C4H14N2O16Se6Zn2 (P-1): theory against experiment

### Volume
| source | value | notes |
|---|---|---|
| r2SCAN+rVV10 | 10.46 Å³/atom | calculated |
| experiment | 10.74 Å³/atom | 293 K, diffraction |